Relaxed structures from a DFT study of interstitial Si in ZnInGaO4 (R3m); ordered model

They can include metastable forms, forms that only their symmetry keeps from distorting, and reference structures, such as a clean host or a free molecule. Many lattices were held, and may come from another functional.

A supercell with the defect (9 Ga, 9 In, 36 O, 1 Si and 9 Zn atoms, charge +4), relaxed in r2SCAN:
64
Lattice="-4.9757 -8.6182 0 -9.9514 0 0 3.3171 -3.8303 -8.603" pbc="T T T"
Zn 1.607 -6.689 -8.584
Si 0.059 -3.872 -8.581
Zn -6.615 -9.339 -8.415
Zn -3.558 -3.946 -8.433
O -5.006 -10.861 -8.211
O 1.435 -4.657 -8.179
O -1.377 -4.65 -8.159
O -8.222 -10.577 -8.14
O -1.607 -10.518 -8.058
O -3.293 -7.614 -8.058
O -0.009 -7.684 -8.042
O -6.654 -7.506 -7.993
O -5.132 -4.853 -7.989
O -3.387 -9.604 -6.271
O -6.584 -9.571 -6.244
O -3.303 -3.873 -6.241
Ga -11.631 -10.538 -6.111
Ga -8.261 -10.548 -6.087
O -9.916 -9.597 -6.055
Ga -9.947 -7.665 -6.091
Ga -3.337 -7.668 -6.103
O -1.654 -6.657 -6.07
O -8.317 -6.633 -6.105
O -6.713 -3.849 -6.148
O 0.006 -3.816 -6.117
Ga -4.972 -10.546 -5.954
Ga -6.645 -7.614 -6.02
O -4.983 -6.716 -6.001
Ga -5.041 -4.813 -6.016
Ga -1.636 -4.763 -6.006
Ga -8.323 -4.759 -5.935
O -3.327 -7.742 -4.153
O -6.716 -1.912 -4.167
O -9.917 -7.662 -4.081
O -6.701 -7.719 -4.082
O -4.988 -4.743 -4.107
O -1.639 -4.708 -4.096
O -3.248 -1.906 -4.13
O -0.014 -1.913 -4.076
O -8.338 -4.743 -4.038
In -11.68 -6.667 -3.273
In -9.983 -9.651 -3.244
In -4.979 -6.702 -3.061
In -8.247 -6.644 -3.087
In -13.288 -9.579 -3.004
In -6.617 -9.59 -2.994
In -6.639 -3.81 -2.996
In -3.325 -3.82 -2.992
In -9.964 -3.797 -2.949
O -4.991 -8.602 -1.971
O -3.285 -5.773 -2.042
O -6.631 -5.749 -1.97
O -8.289 -2.851 -1.958
O -4.974 -2.809 -2.007
O -11.545 -8.625 -1.927
O -9.94 -5.801 -1.896
O -1.676 -2.849 -1.934
O -8.382 -8.592 -1.682
Zn -10.189 -7.545 -1.068
Zn -3.293 -5.75 -0.078
Zn -4.944 -2.89 -0.052
Zn -5.012 -8.572 -0.013
Zn -6.565 -5.725 -0.007
Zn -8.274 -2.877 -0.014

A supercell with the defect (25 Ga, 25 In, 100 O, 1 Si and 25 Zn atoms, charge +4), relaxed in r2SCAN:
176
Lattice="-8.2929 -4.7879 8.603 0 9.5758 8.603 -8.2929 4.7879 -8.603" pbc="T T T"
Ga -6.65 3.887 -6.19
O -8.376 4.747 -6.209
Ga -8.316 6.691 -6.074
Ga -9.97 3.842 -5.892
O -6.672 3.939 -4.199
O -8.333 6.667 -4.13
O -9.933 3.821 -3.998
In -6.626 7.656 -3.085
In -8.275 10.517 -3.079
In -13.261 1.899 -2.964
In -9.964 1.899 -2.956
In -3.295 1.942 -3.041
In -8.283 4.81 -2.956
In -4.967 4.807 -3.03
In -9.932 7.665 -2.964
In -11.602 4.785 -2.844
O -6.611 5.735 -1.972
O -8.257 8.614 -1.986
O -11.597 2.843 -1.901
O -5.003 2.843 -1.944
O -8.251 2.851 -1.91
O -9.917 5.751 -1.901
Zn -6.639 1.922 -1.342
Zn -14.924 2.866 0.014
Zn -6.59 5.762 0.003
Zn -11.601 8.622 0.015
Zn -8.269 8.609 -0.022
Zn -11.64 2.854 0.073
Zn -13.273 5.749 0.083
Zn -9.95 5.783 0.073
Zn -4.76 2.908 0.168
Zn -8.466 2.975 0.178
O -3.276 1.577 0.351
O -8.29 10.58 0.504
O -13.291 1.887 0.568
O -9.976 1.858 0.59
O -6.584 1.889 0.562
O -11.591 4.778 0.571
O -8.254 4.841 0.59
O -4.927 4.791 0.584
O -9.937 7.696 0.568
O -6.611 7.666 0.555
O -6.536 -0.047 2.401
O -4.883 2.815 2.401
O -1.73 2.819 2.428
Ga -8.348 10.521 2.412
Ga -4.893 10.488 2.414
O -9.956 11.585 2.394
Ga -11.61 -0.969 2.519
O -13.272 -0.017 2.476
O -9.941 -0.033 2.541
Ga -13.275 1.907 2.533
O -14.95 2.847 2.527
O -11.606 2.857 2.509
O -8.255 2.853 2.457
Ga -14.931 4.776 2.527
Ga -11.602 4.785 2.539
Ga -1.664 4.773 2.532
O -13.266 5.746 2.49
O -9.934 5.753 2.509
O -6.598 5.756 2.54
Ga -13.259 7.672 2.527
Ga -9.947 7.673 2.533
Ga -6.623 7.67 2.519
Ga -3.297 7.665 2.535
O -8.278 8.633 2.476
O -4.959 8.608 2.516
O -11.598 8.654 2.527
Ga -11.61 10.563 2.529
Ga -8.288 -0.988 2.561
O -3.302 -0.006 2.564
Ga -9.954 1.887 2.566
Ga -6.598 1.897 2.581
Ga -8.267 4.808 2.566
Ga -4.944 4.804 2.561
O -3.3 5.762 2.565
O -6.608 11.478 2.586
Ga -4.923 -0.95 2.752
Ga -3.293 1.87 2.753
O -8.405 10.514 4.404
O -11.644 -0.963 4.492
O -8.24 -0.933 4.49
O -13.261 1.898 4.476
O -9.922 1.915 4.488
O -6.589 1.892 4.491
O -4.969 4.734 4.491
O -1.649 4.735 4.476
O -14.916 4.775 4.463
O -11.595 4.781 4.473
O -8.276 4.766 4.488
O -13.251 7.66 4.463
O -9.931 7.665 4.476
O -6.644 7.696 4.492
O -3.318 7.695 4.521
O -4.858 10.468 4.459
O -11.598 10.589 4.473
O -4.947 -0.939 4.617
O -3.317 1.884 4.618
In -6.624 11.487 4.783
In -8.273 -2.878 5.532
In -9.941 0.005 5.548
In -11.601 2.875 5.549
In -13.253 5.738 5.529
In -9.947 5.739 5.549
In -6.631 5.737 5.55
In -3.301 5.734 5.533
In -14.902 8.614 5.524
In -11.601 8.615 5.518
In -1.605 8.589 5.5
In -8.283 2.87 5.592
In -8.303 8.604 5.572
In -4.986 8.589 5.562
In -6.635 0.003 5.673
In -4.977 2.876 5.674
O -9.95 -1.916 6.613
O -6.65 -1.939 6.648
O -11.599 0.95 6.615
O -8.305 0.961 6.647
O -13.263 3.82 6.593
O -9.948 3.831 6.615
O -6.642 3.843 6.647
O -3.302 3.859 6.649
O -14.914 6.697 6.567
O -11.597 6.707 6.593
O -8.279 6.701 6.616
O -4.972 6.706 6.614
O -1.645 6.709 6.591
O -13.246 9.55 6.617
O -9.929 9.564 6.63
O -4.99 0.968 6.71
O -6.62 9.62 6.659
O -3.325 9.583 6.789
Zn -13.25 3.807 8.547
Zn -14.908 6.693 8.496
Zn -11.579 6.701 8.547
Zn -1.688 6.716 8.55
Si -3.295 9.566 8.461
Zn -9.885 -1.918 8.576
Zn -11.574 0.994 8.578
Zn -8.301 0.955 8.626
Zn -9.943 3.828 8.579
Zn -6.634 3.843 8.627
Zn -8.306 6.658 8.578
Zn -4.938 6.652 8.578
Zn -9.942 9.532 8.606
Zn -13.248 9.561 8.581
Zn -6.555 9.374 8.768
O -1.925 8.774 8.939
O -4.66 8.757 8.954
O -13.27 5.748 9.111
O -14.965 8.594 9.107
O -8.291 -2.89 9.164
O -9.977 -0.039 9.166
O -6.648 -0.018 9.169
O -11.596 2.879 9.169
O -8.294 2.876 9.162
O -4.966 2.896 9.169
O -9.949 5.734 9.169
O -6.612 5.791 9.166
O -3.3 5.755 9.164
O -11.601 8.598 9.158
O -8.269 8.579 9.187
O -4.963 6.796 11.03
O -8.307 0.943 11.1
Ga -8.279 2.867 11.118
O -6.627 3.853 11.1
Ga -9.944 5.73 11.137
Ga -6.623 5.762 11.134
O -11.591 6.697 11.118
O -9.942 3.827 11.157
O -8.297 6.685 11.168
O -8.256 2.853 13.062
O -9.98 5.732 13.124
O -6.582 5.767 13.079
O -8.289 4.777 15.194
Zn -8.315 4.81 17.151

A supercell with the defect (9 Ga, 9 In, 36 O, 1 Si and 9 Zn atoms, charge +4), relaxed in HSE06:
64
Lattice="-4.9688 -8.6062 0 -9.9376 0 0 3.3125 -3.825 -8.6122" pbc="T T T"
Zn 1.618 -6.68 -8.603
Si 0.071 -3.864 -8.594
Zn -6.588 -9.344 -8.415
Zn -3.522 -3.942 -8.431
O -4.986 -10.845 -8.23
O -1.366 -4.635 -8.181
O 1.443 -4.65 -8.198
O -8.189 -10.57 -8.148
O -1.595 -10.507 -8.059
O -3.279 -7.613 -8.061
O 0.006 -7.675 -8.047
O -6.635 -7.509 -7.995
O -5.102 -4.841 -7.989
O -3.373 -9.597 -6.26
O -6.561 -9.566 -6.234
O -3.277 -3.867 -6.231
Ga -11.604 -10.529 -6.118
Ga -8.238 -10.535 -6.083
O -9.888 -9.586 -6.061
Ga -9.92 -7.654 -6.103
Ga -3.323 -7.66 -6.112
O -8.294 -6.622 -6.101
O -1.638 -6.645 -6.08
O -6.696 -3.85 -6.146
O 0.018 -3.812 -6.131
Ga -6.624 -7.605 -6.026
O -4.967 -6.71 -6.01
Ga -5.022 -4.81 -6.022
Ga -1.618 -4.759 -5.997
Ga -4.952 -10.535 -5.943
Ga -8.301 -4.753 -5.927
O -3.309 -7.729 -4.159
O -6.693 -1.913 -4.173
O -9.893 -7.655 -4.081
O -6.68 -7.711 -4.086
O -4.968 -4.741 -4.116
O -1.619 -4.709 -4.094
O -3.236 -1.9 -4.127
O -0.001 -1.919 -4.074
O -8.318 -4.736 -4.038
In -9.964 -9.643 -3.255
In -11.654 -6.662 -3.277
In -4.959 -6.695 -3.07
In -8.223 -6.634 -3.102
In -13.255 -9.568 -3.016
In -6.593 -9.579 -3.004
In -6.617 -3.808 -3.006
In -3.308 -3.817 -3.004
In -9.937 -3.796 -2.945
O -3.271 -5.764 -2.058
O -4.969 -8.592 -1.991
O -6.607 -5.743 -1.992
O -8.263 -2.847 -1.97
O -4.955 -2.812 -2.025
O -1.662 -2.848 -1.951
O -11.519 -8.615 -1.943
O -9.91 -5.796 -1.909
O -8.355 -8.577 -1.684
Zn -10.147 -7.548 -1.099
Zn -3.27 -5.749 -0.083
Zn -4.924 -2.891 -0.062
Zn -4.99 -8.563 -0.024
Zn -6.547 -5.727 -0.018
Zn -8.255 -2.873 -0.018

A supercell with the defect (9 Ga, 9 In, 36 O, 1 Si and 9 Zn atoms, charge +4), relaxed in PBEsol:
64
Lattice="-4.9748 -8.6167 0 -9.9497 0 0 3.3166 -3.8296 -8.5971" pbc="T T T"
Zn 1.621 -6.695 -8.581
Si 0.076 -3.867 -8.492
Zn -6.624 -9.35 -8.421
Zn -3.549 -3.923 -8.441
O -4.98 -10.823 -8.178
O 1.479 -4.675 -8.163
O -8.225 -10.567 -8.131
O -1.596 -10.517 -8.057
O -3.278 -7.615 -8.055
O -1.389 -4.667 -8.142
O 0.002 -7.684 -8.04
O -6.637 -7.514 -7.995
O -5.11 -4.854 -7.99
O -3.368 -9.601 -6.264
O -6.579 -9.571 -6.241
O -3.292 -3.87 -6.235
O 0.026 -3.826 -6.205
Ga -11.616 -10.539 -6.109
Ga -8.252 -10.546 -6.078
Ga -9.932 -7.667 -6.088
Ga -3.323 -7.668 -6.101
O -1.64 -6.665 -6.059
O -8.3 -6.643 -6.101
O -6.692 -3.851 -6.145
Ga -4.961 -10.54 -5.969
O -9.907 -9.596 -6.04
Ga -6.629 -7.62 -6.019
O -4.971 -6.719 -5.998
Ga -5.022 -4.815 -6.017
Ga -1.631 -4.772 -6.013
Ga -8.296 -4.77 -5.937
O -6.706 -1.919 -4.163
O -9.896 -7.664 -4.069
O -6.685 -7.722 -4.074
O -3.316 -7.74 -4.148
O -4.974 -4.746 -4.107
O -1.614 -4.705 -4.104
O -3.237 -1.905 -4.119
O -0.009 -1.929 -4.089
O -8.334 -4.743 -4.043
In -11.662 -6.668 -3.266
In -9.974 -9.654 -3.241
In -4.964 -6.703 -3.063
In -8.23 -6.644 -3.082
In -13.278 -9.584 -3.016
In -6.605 -9.591 -2.986
In -6.626 -3.814 -3
In -3.311 -3.821 -2.998
In -9.951 -3.799 -2.943
O -4.974 -8.606 -1.976
O -3.272 -5.769 -2.046
O -6.615 -5.746 -1.973
O -8.276 -2.853 -1.962
O -4.962 -2.814 -2.01
O -11.537 -8.624 -1.931
O -9.929 -5.804 -1.896
O -1.664 -2.854 -1.936
O -8.359 -8.583 -1.632
Zn -10.132 -7.579 -1.095
Zn -3.283 -5.748 -0.084
Zn -4.932 -2.891 -0.059
Zn -4.991 -8.571 -0.019
Zn -6.557 -5.726 -0.009
Zn -8.258 -2.881 -0.018
